{"compound": "stishovite (SiO2)", "space_group": "P42/mnm", "method": "HSE06", "calculated max. energy gap near EF [eV]": 7.783, "calculated gap between the highest occupied and lowest unoccupied levels [eV]": 7.783, "measured": "optical gap 8.75 eV (single crystal, 290 K, optical absorption threshold)"}
{"compound": "Mg2RhBiO6", "space_group": "R3", "method": "HSE06", "calculated max. energy gap near EF [eV]": 1.399, "calculated gap between the highest occupied and lowest unoccupied levels [eV]": 1.051}
{"compound": "V2Si2O7", "space_group": "C2/m", "system": "B substituting for Si, 1 in 6", "method": "r2SCAN0", "remark": "doubtful: the cell isn't fully relaxed", "calculated max. energy gap near EF [eV]": 1.450, "calculated gap between the highest occupied and lowest unoccupied levels [eV]": 1.370, "net spin magnetisation per cell [μ_B]": 11, "largest single-site spin moment (m_max) [μ_B]": 1.673}
{"compound": "SiSe2", "space_group": "P21/c, No. 14", "system": "rhodium atom occupying a silicon lattice site (Rh_Si) (site 2 of 2), 1 out of 8", "method": "rVV10", "calculated max. energy gap near EF [eV]": 0.495, "calculated gap between the highest occupied and lowest unoccupied levels [eV]": 0.000, "measured": "undoped SiSe2 (phase not stated): band gap 2.4 eV"}
{"compound": "Ra2YOsO6", "space_group": "Fm-3m, No. 225", "system": "barium atom occupying a radium lattice site (Ba_Ra), 1 out of 8", "method": "HSE06", "remark": "not the ground state", "calculated max. energy gap near EF [eV]": 1.807, "calculated gap between the highest occupied and lowest unoccupied levels [eV]": 1.807, "net spin magnetisation per cell [μ_B]": 12, "largest single-site spin moment (m_max) [μ_B]": 2.181}
{"compound": "Cu2ZnSnS4", "space_group": "I-4", "system": "Au substituting for Sn, 1 in 4", "method": "HSE06", "calculated max. energy gap near EF [eV]": 0.855, "calculated gap between the highest occupied and lowest unoccupied levels [eV]": 0.000}
{"compound": "Cd6SSe2Te3", "space_group": "P-4m2, No. 115", "system": "neutral vacancy on the selenium sublattice (V_Se), supercell of 24 atoms", "method": "N12-SX", "calculated max. energy gap near EF [eV]": 1.458, "calculated gap between the highest occupied and lowest unoccupied levels [eV]": 1.458}
{"compound": "K2AuAgO4", "space_group": "Amm2, No. 38", "method": "MVS", "calculated max. energy gap near EF [eV]": 1.036, "calculated gap between the highest occupied and lowest unoccupied levels [eV]": 1.036}
{"compound": "RbKAgP", "space_group": "P21/m", "method": "PBEsol", "calculated max. energy gap near EF [eV]": 1.132, "calculated gap between the highest occupied and lowest unoccupied levels [eV]": 1.132}
{"compound": "Mg14Ge5O24", "space_group": "Pbam", "system": "neutral Mg vacancy (site 6 of 6), 86-atom cell", "method": "r2SCAN+rVV10", "calculated max. energy gap near EF [eV]": 3.791, "calculated gap between the highest occupied and lowest unoccupied levels [eV]": 0.166}
{"compound": "tetragonal scheelite BiVO4", "space_group": "I41/a, No. 88", "system": "arsenic atom occupying a bismuth lattice site (As_Bi), 1 out of 4", "method": "HSE06", "calculated max. energy gap near EF [eV]": 3.577, "calculated gap between the highest occupied and lowest unoccupied levels [eV]": 3.577}
{"compound": "MgAgAs-type TiPtGe", "system": "tungsten atom occupying a titanium lattice site (W_Ti), 1 out of 8", "method": "r2SCAN+D3(BJ)-ATM", "calculated max. energy gap near EF [eV]": 0.651, "calculated gap between the highest occupied and lowest unoccupied levels [eV]": 0.000}
{"compound": "LiAgPb2Cl6", "space_group": "R3, No. 146", "system": "neutral vacancy on the chlorine sublattice (V_Cl) (site 1 of 2), supercell of 40 atoms", "method": "r2SCAN0", "remark": "doubtful", "calculated max. energy gap near EF [eV]": 2.128}
{"compound": "NaF3", "space_group": "R-3m, No. 166", "method": "HSE06", "calculated max. energy gap near EF [eV]": 4.239, "calculated gap between the highest occupied and lowest unoccupied levels [eV]": 4.239}
{"compound": "MgCdZn3O5", "space_group": "Cm, No. 8", "method": "r²SCAN", "calculated max. energy gap near EF [eV]": 1.199, "calculated gap between the highest occupied and lowest unoccupied levels [eV]": 1.199}
{"compound": "AgIn5Te8", "space_group": "P-42m, No. 111", "system": "selenium atom occupying a tellurium lattice site (Se_Te) (next to 1 Ag and 2 In), 1 out of 16", "method": "PBEsol", "calculated max. energy gap near EF [eV]": 0.233, "calculated gap between the highest occupied and lowest unoccupied levels [eV]": 0.233, "measured": "undoped AgIn5Te8 (P-42m): band gap 1.11 eV (optical)"}
{"compound": "Cd7HgS6Te2", "space_group": "P3m1", "method": "HSE06", "calculated max. energy gap near EF [eV]": 0.220, "calculated gap between the highest occupied and lowest unoccupied levels [eV]": 0.220}
{"compound": "zincblende CdSe", "system": "strontium atom occupying a cadmium lattice site (Sr_Cd), 1 out of 16", "method": "ωB97X", "calculated max. energy gap near EF [eV]": 5.538, "calculated gap between the highest occupied and lowest unoccupied levels [eV]": 5.538, "measured": "undoped CdSe (sphalerite, F-43m): band gap 1.7 eV (300 K, direct)"}
{"compound": "Mg2Sc3GaO8", "space_group": "Cm, No. 8", "system": "nitrogen atom occupying an oxygen lattice site (N_O) (site 5 of 8), 1 out of 16", "method": "PBEsol", "calculated max. energy gap near EF [eV]": 2.340, "calculated gap between the highest occupied and lowest unoccupied levels [eV]": 0.370}
{"compound": "Rb2GeAs2", "space_group": "Ibam, No. 72", "system": "sulfur atom occupying an arsenic lattice site (S_As), 1 out of 12", "method": "HSE06", "calculated max. energy gap near EF [eV]": 0.814, "calculated gap between the highest occupied and lowest unoccupied levels [eV]": 0.814, "net spin magnetisation per cell [μ_B]": 1, "largest single-site spin moment (m_max) [μ_B]": 0.193}
{"compound": "HfZrO4", "space_group": "I41md, No. 109", "system": "neutral vacancy on the hafnium sublattice (V_Hf), supercell of 24 atoms", "method": "DD-r2SCANH", "remark": "doubtful", "calculated max. energy gap near EF [eV]": 3.223}
{"compound": "SnBi4S7", "space_group": "P-3m1, No. 164", "method": "LDA", "calculated max. energy gap near EF [eV]": 0.486, "calculated gap between the highest occupied and lowest unoccupied levels [eV]": 0.486}
{"compound": "CdGa2O4", "space_group": "P-42m, No. 111", "system": "neutral hydrogen at an interstitial site (H_i), supercell of 28 atoms", "method": "WC", "calculated max. energy gap near EF [eV]": 1.249, "calculated gap between the highest occupied and lowest unoccupied levels [eV]": 0.000, "measured": "undoped CdGa2O4 (Fd-3m): band gap 3.5 eV (powder, diffuse reflectance)"}
{"compound": "BaIrSbO6", "space_group": "P312, No. 149", "system": "neutral vacancy on the oxygen sublattice (V_O), supercell of 27 atoms", "method": "HSE06", "remark": "doubtful", "calculated max. energy gap near EF [eV]": 0.654}
{"compound": "CsGaS3", "space_group": "P21/c, No. 14", "system": "tin atom occupying a gallium lattice site (Sn_Ga), 1 out of 8", "method": "DD-PBE0", "remark": "doubtful", "calculated max. energy gap near EF [eV]": 1.943, "measured": "undoped CsGaS3 (P21/c): band gap 2.78 eV (powder, optical absorption edge)"}
{"compound": "bridgmanite (MgSiO3)", "space_group": "Pnma, No. 62", "method": "MVS", "calculated max. energy gap near EF [eV]": 7.342, "calculated gap between the highest occupied and lowest unoccupied levels [eV]": 7.342, "measured": "MgSiO3 (enstatite, Pbca): band gap 8.8 eV (300 K, normal-incidence specular reflectance)"}
{"compound": "BaRuCoO5", "space_group": "C2/c, No. 15", "method": "HSE06", "remark": "doubtful", "calculated max. energy gap near EF [eV]": 1.544, "calculated gap between the highest occupied and lowest unoccupied levels [eV]": 1.544, "largest single-site spin moment (m_max) [μ_B]": 2.947}
{"compound": "α-TeO2", "space_group": "P41212", "method": "HISS", "calculated max. energy gap near EF [eV]": 4.871, "calculated gap between the highest occupied and lowest unoccupied levels [eV]": 4.871, "measured": "optical gap 3.69 eV (from a Tauc plot for an indirect gap, at room temperature, by diffuse reflectance, on a powder)"}
{"compound": "MgCdZn6S8", "space_group": "P-42m, No. 111", "method": "SOGGA", "calculated max. energy gap near EF [eV]": 1.928, "calculated gap between the highest occupied and lowest unoccupied levels [eV]": 1.928}
{"compound": "CdHg4Zn3S8", "space_group": "P3m1, No. 156", "system": "neutral vacancy on the mercury sublattice (V_Hg) (site 3 of 4), supercell of 48 atoms", "method": "r2SCAN+D3(BJ)", "remark": "doubtful: the moment doesn't fit the electron count, so bands are partly filled on this k-mesh", "calculated max. energy gap near EF [eV]": 0.353, "calculated gap between the highest occupied and lowest unoccupied levels [eV]": 0.000}
{"compound": "Al2AsSb", "space_group": "I-42d, No. 122", "system": "gallium atom occupying an aluminum lattice site (Ga_Al), dopant: Ga, 3.12%", "method": "r²SCAN", "calculated max. energy gap near EF [eV]": 1.570, "calculated gap between the highest occupied and lowest unoccupied levels [eV]": 1.570}
{"compound": "AsSe2", "space_group": "C2/m", "method": "vdW-DF-cx", "calculated max. energy gap near EF [eV]": 0.511, "calculated gap between the highest occupied and lowest unoccupied levels [eV]": 0.511}